Calculated properties

DFT (r2SCAN) gives InSn2F5 (P-1) a computed electronic band gap of 2.85 eV.
GW (G0W0@r2SCAN) predicts that In2MgTe4 (P-42m) (start: r²SCAN) has a computed electronic band gap of 1.83 eV.
r2SCAN+rVV10 predicts that Na3SbTe4 (I-43m) has a computed electronic band gap of 0.00 eV.
DD-r2SCANH with spin-orbit coupling predicts that BaO7Te2Zn (Ama2) has a computed electronic band gap of 4.67 eV.
DFT (r2SCAN) gives Ba2Nb3O7 (P4/mmm) a computed electronic band gap of 0.00 eV.
hybrid DFT (HSE06) predicts that AlLaO6PbTi (R3) has a computed electronic band gap of 3.75 eV.
r2SCAN+rVV10 predicts that MoO3·H2O (P21) has a computed electronic band gap of 2.29 eV.
hybrid DFT (HSE06) predicts that BiLi5O5 (P-1) has a computed electronic band gap of 3.26 eV.
HSE06+D3 gives AlH6I3N2 (C2/m) a computed electronic band gap of 3.32 eV.
r2SCAN+rVV10 predicts that ClGaTe (P213) has a computed electronic band gap of 1.93 eV.
hybrid DFT (HSE06) predicts that InMoO4 (C2/m) has a computed electronic band gap of 1.66 eV.
hybrid DFT (HSE06) gives Br5FMg3 (P31m) a computed electronic band gap of 5.30 eV.
DFT-PBEsol predicts that CCdMg6Ta2 (P-3m1) has a computed electronic band gap of 0.00 eV.
DD-r2SCANH with spin-orbit coupling predicts that AuCsO (Cmcm) has a computed electronic band gap of 3.24 eV.
DD-r2SCANH with spin-orbit coupling gives AlO6SbSr2 (I4/m) a computed electronic band gap of 5.80 eV.
DD-r2SCANH gives Cl2Li5N (R-3m) a computed electronic band gap of 4.36 eV.
hybrid DFT (HSE06) gives BeCd2O3 (Cmc21) a computed electronic band gap of 2.20 eV.
hybrid DFT (HSE06) predicts that ClFGe (P21/c) has a computed electronic band gap of 4.59 eV.
r2SCAN+rVV10 gives OTl2 (R-3m) a computed electronic band gap of 0.55 eV.
hybrid DFT (HSE06) predicts that AlLi2S4Tl (Pmn21) has a computed electronic band gap of 2.66 eV.
hybrid DFT (HSE06) predicts that ClF2NO2 (P-1) has a computed electronic band gap of 4.25 eV.
an optimally tuned hybrid with spin-orbit coupling predicts that GaO3Sc (C2/m) has a computed electronic band gap of 6.28 eV.
hybrid DFT (HSE06) predicts that NaBiF6 (R-3) has a computed electronic band gap of 5.37 eV.
hybrid DFT (HSE06) predicts that In5S8Tl (Cm) has a computed electronic band gap of 2.56 eV.
hybrid DFT (HSE06) predicts that H4MgN2 (Ibam) has a computed electronic band gap of 4.14 eV.
hybrid DFT (HSE06) gives LiSnN (P63mc) a computed electronic band gap of 1.39 eV.
hybrid DFT (HSE06) predicts that Cs3S4Ta (I-43m) has a computed electronic band gap of 3.68 eV.
hybrid DFT (HSE06) gives S5SeSn2Zr (P3m1) a computed electronic band gap of 1.18 eV.
G0W0 with spin-orbit coupling gives hexagonal Ge2Sb2Te5 (P-3m1) a computed electronic band gap of 0.36 eV. When it is measured, the optical gap is 0.5 eV (hexagonal).
hybrid DFT (HSE06) gives Ca2SbI (R-3m) a computed electronic band gap of 1.73 eV.
DFT (r2SCAN) predicts that CGa2Mo2 (P63/mmc) has a computed electronic band gap of 0.00 eV. When it is measured, the band gap is 0 eV (metallic, no gap).
DFT (r2SCAN) gives Lu3Os2Y (P4/mmm) a computed electronic band gap of 0.00 eV.